Q: What does r²SCAN give for MoW4Nb [Amm2, #38]?
A: The density of states N(E) averaged over approximately E_F ± 0.4 eV is 0.418 states/eV per atom.

Q: What does WC give for InAgLaSr [F-43m, #216]?
A: The cell volume per atom is 29 A^3/atom.

Q: What does MS-PBEl give for Ca2CdZnSe4 [R3m]?
A: The m_e* is 0.17 m0.

Task: estimate the DD-r2SCANH result for TlRhTiMg [F-43m, #216].
Answer: calculated energy gap 0.7 eV

Q: What does rSCAN give for NaRbTeBr6 [P312, #149] (remark: doubtful: it includes the strain energy of another functional's geometry)?
A: The ΔH_f is -1.2 eV/atom.

Q: What does rVV10 give for PtBr3I [C2/m, #12] (remark: doubtful: the gap is so narrow that the bands may be inverted)?
A: The m_e* is 0.49 m0.

Task: estimate the PET-OMat-S (machine-learned potential) result for AgCo2Ru [P3m1, #156] (at p = 3 GPa).
Answer: cell volume per atom 13 A^3/atom

Task: estimate the r2SCAN+rVV10 result for lanthanum(III) oxide [R-3c, #167].
Answer: energy relative to the P-3m1 phase 62.98 meV atom⁻¹

Q: What does r2SCAN+D4 give for AlGa3NSb3 [Pm, #6]?
A: The cell volume per atom is 23 A^3/atom.

Task: estimate the LDA result for D022 VNi3 [I4/mmm] (+1.5% biaxial strain in the (001) plane).
Answer: density of states N(E) averaged over approximately E_F ± 0.2 eV 0.679 states/eV per atom and ⟨v_F⟩ 2.667 10⁵ m/s

Task: estimate the SevenNet-l3i5 (machine-learned potential) result for CaCu2SiS4 [I-42m] (-0.8% uniaxial strain along [100]).
Answer: cell volume per atom 20 A^3/atom

Task: estimate the HSE06 result for PtIrSr2CN [F222, #22].
Answer: density of states N(E) averaged over approximately E_F ± 0.4 eV 0.232 states/eV per atom and highest Γ-point phonon frequency of the simulation cell 970.5 cm-1

Task: estimate the r²SCAN result for Zn2AuTi3 [P4mm, #99].
Answer: ΔH_f -0.3 eV/atom

Task: estimate the r²SCAN result for Al2ZnSc3 [P4/mmm, #123].
Answer: cell volume per atom 19 A^3/atom

Task: estimate the sX-LDA result for PdK2H6 [Fm-3m, #225].
Answer: calculated min. direct gap 3.773 eV

Task: estimate the SCAN+rVV10 result for B6C [R-3m, #166].
Answer: cell volume per atom 8 A^3/atom
As measured, B6C (Cmcm) has a volume of 8.21 Å³/atom (diffraction).

Q: What does r²SCAN give for La4O [Pm-3m, #221]?
A: The calculated energy gap is 0.0 eV.

Task: estimate the MS1 result for ZnRuTi2 [P4/mmm, #123] (+1% axial strain in the [001] direction).
Answer: cell volume per atom 15 A^3/atom

Q: What does MACE-MPA-0 (machine-learned potential) give for Cd3ZnSe4 [I-42m]?
A: The frequency of the lowest Γ-point optical mode (negative values denote imaginary frequencies) is 44.81 cm-1.

Task: estimate the r²SCAN result for double perovskite strontium aluminum niobate (+4.5% axial strain in the [111] direction).
Answer: total energy per atom referenced to zero strain 21.81 meV atom⁻¹ and uniaxial stress σ (positive in tension) 12.95 GPa

Task: estimate the r²SCAN result for B4P3Sb [Amm2, #38] (+0.75% axial strain in the [001] direction).
Answer: total energy per atom referenced to zero strain 0.612 meV atom⁻¹ and uniaxial stress σ (positive in tension) 2.092 GPa

Task: estimate the HSE06 result for Al4Cu3Ti [P4/mmm, #123] (in the TiCu3Zn4 lattice).
Answer: calculated energy gap 0.0 eV

Q: What does mBEEF give for TaCs3Te2Po2 [Fmm2, #42]?
A: The ΔH_f is -0.8 eV/atom.

Q: What does PBEsol give for Sr2MgTeO6 [C2/m]?
A: The cell volume per atom is 12 A^3/atom.

Q: What does HSE06 give for PdCoSi2 [Pmc21, #26]?
A: The cell volume per atom is 13 A^3/atom.

Task: estimate the vdW-DF-C09 result for Rb4H2O2BrCl [Pm, #6].
Answer: calculated min. direct gap 3.602 eV

Task: estimate the PBEsol result for BiRb2SbO4 [C2, #5] (-3% axial strain in the [100] direction).
Answer: total energy per atom referenced to zero strain 2.086 meV atom⁻¹ and uniaxial stress σ (positive in tension) -1.066 GPa

Q: What does PET-OMat-S (machine-learned potential) give for Ba2PCl [R-3m]?
A: The ΔH_f is -1.7 eV/atom.

Task: estimate the SevenNet-l3i5 (machine-learned potential) result for NiRh2Hf [P4/mmm, #123].
Answer: bulk modulus B 189 GPa

Task: estimate the TASK result for WTaS3Te [P3m1, #156] (+2% axial strain in the [1-100] direction).
Answer: density of states N(E) averaged over approximately E_F ± 0.2 eV 0.400 states/eV per atom

Task: estimate the PBEsol result for RhHfP [P-62m, #189].
Answer: ΔH_f -1.3 eV/atom

Q: What does PET-OMAD-S (machine-learned potential) give for AlGa5As2Sb4 [P3m1, #156]?
A: The G_H is 28.59 GPa, the polycrystalline Young's modulus (Hill) is 72.50 GPa, the single-crystal elastic constant C11 is 94.27 GPa, the single-crystal elastic constant C12 is 32.23 GPa, the single-crystal elastic constant C13 is 27.84 GPa and the single-crystal elastic constant C33 is 104.6 GPa.